DFT results

crystal	space group	case	experimental value	functional	remark	result
MgCd2SeTe2	C2	neutral Li interstitial, 24-atom cell, from the pure elements	-	HSE06 hybrid DFT	doubtful: it includes the strain energy of another functional's geometry	E$_{form}$ 0.17 eV
ordered Sc$_{0.5}$Al$_{0.5}$N	P4/nmm, #129	(101) surface, 11.5 Å thick	-	SCAN+rVV10	-	conduction band minimum below the vacuum level 2.81 eV
Ba$_2$Ag	P$\bar{3}$m1, #164	-	-	r2SCAN meta-GGA	doubtful	Fermi velocity averaged over the Fermi surface 3.346 10⁵ m/s
ordered Ta$_{0.2}$Nb$_{0.8}$Mo	P4/mmm, #123	(110) surface, 4.5 Å thick	-	HSE06 hybrid DFT	-	theoretical band gap E$_g$ 0.00 eV
CaZnGe	P$\bar{6}$m2, #187	neutral Zn vacancy defect (site 1 of 2), supercell size: 36 atoms, reference: pure elements	-	PET-OMat-S (machine-learned potential)	-	E$_{form}$ 1.13 eV
SrCaPtAl	R3m, #160	(11$\bar{2}$0) surface, 8.6 Å thick	-	r2SCAN meta-GGA	-	surface energy γ 0.74 J m⁻²
YSc2ZrSb2	I4mm	neutral Sb vacancy (next to 4 Sc, 4 Y and 1 Zr), 30-atom cell, from the pure elements	-	GGA-PBEsol	-	E$_{form}$ 4.16 eV
rock-salt chromium(III) nitride	-	(001) surface, 18.2 Å thick	-	GGA-PBEsol	not the ground state; doubtful: the cell isn't fully relaxed	DOS near E$_F$ (about ±0.2 eV) 0.936 states/eV per atom; spin polarisation in the vicinity of the Fermi level 37.57 %; maximum local spin moment 2.072 Bohr magnetons
Y$_2$Cu$_4$AlGe$_3$	P$\bar{4}$m2, #115	Zn substituting for Al, substitution level 1/4	-	HSE06 hybrid DFT	-	DOS near E$_F$ (about ±0.4 eV) 0.271 states/eV per atom
Ta4W5	I4/mmm	-	-	PET-OMAD-S (machine-learned potential)	-	wavenumber of the lowest-lying optical phonon at the Brillouin zone centre (negative if imaginary) 95.04 cm-1
Ga$_2$BN$_3$	Imm2, #44	(100) surface, 4.4 Å thick	-	r²SCAN+rVV10	doubtful: it includes the strain energy of another functional's geometry	surface energy γ 2.03 J m⁻²
TaNbPt$_4$Al$_{10}$	Cmmm, #65	-	-	r²SCAN+rVV10+SOC	-	formation energy -0.63 eV/atom
Ti$_5$Rh$_4$Pt	P4/mmm, #123	(101) surface, 11.4 Å thick	-	WC	-	DOS near E$_F$ (about ±0.2 eV) 1.069 states/eV per atom
PbHfO$_3$ (lead hafnium oxide)	R$\bar{3}$, #148	-	PbHfO3 (Pbam): volume 14.12 Å³/atom (diffraction)	GGA-PBEsol	-	average volume per atom 16.5 A^3/atom
ScHfTaO6	P42nm	-	-	r²SCAN+D3(BJ)-ATM	doubtful	electron effective mass m* 1.56 m_e
Ti3IrCo2	P4/mmm	neutral Ti vacancy (8-fold site), 24-atom cell	-	PBEsol+DMFT	-	highest long-lived on-site d-electron moment in the paramagnetic (PM) phase 0.390 Bohr magnetons; maximum instantaneous local moment of a d shell 1.624 Bohr magnetons
YSc$_4$In$_3$N$_8$	C2/m, #12	-	-	HSE06 hybrid DFT	-	theoretical widest band gap in the vicinity of the Fermi level 2.131 eV; theoretical HOMO-LUMO gap 2.131 eV
HfZrSn	P31m, #157	Na substituting for Hf, substitution level 1/9	-	GGA-PBEsol	-	DOS near E$_F$ (about ±0.4 eV) 0.689 states/eV per atom
MnGaAl	Amm2	-	-	GGA-PBEsol	-	length of lattice vector a 4.206 Å; cell parameter along the b axis 5.225 Å; lattice parameter c 8.405 Å
Ru3Rh2CoAl6	Immm	(001) surface, 12.5 Å film	-	WC	-	electron work function 4.72 eV
ordered Ba$_{0.8}$Sr$_{0.2}$Au	P4/mmm, #123	-	-	DFT-LDA	-	DOS near E$_F$ (about ±0.4 eV) 0.717 states/eV per atom
Zr$_3$Pt$_2$AuAl$_3$	P31m, #157	Pd substituting for Pt, substitution level 1/6	-	HISS	-	DOS near E$_F$ (about ±0.4 eV) 0.360 states/eV per atom
MnAu3	-	(0001) film, about 9 Å thick, with Pd for the outermost Au	-	GGA-PBEsol	-	maximum local spin moment 4.233 Bohr magnetons
ordered Hf$_{0.6}$Ti$_{0.4}$N	I4/mmm, #139	(110) surface, 8.8 Å thick	-	r²SCAN+SOC	-	surface energy γ 1.59 J m⁻²
Mg8SiSn3	Pm-3m	Bi substituting for Sn, 1 in 6	-	r²SCAN+SOC	-	theoretical HOMO-LUMO gap 0.000 eV
SrN$_6$	Fddd, #70	(010) surface, 14.4 Å thick	-	r2SCAN meta-GGA	-	ionization potential (IP) 5.82 eV
double perovskite NaLa$_2$RuO$_6$	-	Li substituting for Na, substitution level 1/4	-	SCAN+rVV10	not the ground state; doubtful: it includes the strain energy of another functional's geometry	substitution energy -0.52 eV
Nb$_2$CN	Imm2, #44	(100) surface, 7.4 Å thick	-	GGA-PBEsol	-	electron work function 4.04 eV
Mg$_2$PdSn$_2$	I4$_1$/amd, #141	-	-	HSE06 hybrid DFT	-	DOS near E$_F$ (about ±0.2 eV) 0.183 states/eV per atom
Ta3MnSe8	Imm2	Bi substituting for Se (site 4 of 4), 1 in 16	-	GGA-PBEsol	not the ground state	DOS near E$_F$ (about ±0.4 eV) 0.523 states/eV per atom; spin polarisation in the vicinity of the Fermi level -7.83 %; net spin magnetic moment per cell 5.561 Bohr magnetons; maximum local spin moment 3.225 Bohr magnetons
Hf3S3Se2Te	-	neutral S-on-Se antisite in a sheet, 36-atom cell	-	GGA-PBEsol	-	conduction band minimum below the vacuum level 4.96 eV
AlB$_2$P$_3$	P3m1, #156	-	-	GGA-PBEsol	-	DOS near E$_F$ (about ±0.4 eV) 0.115 states/eV per atom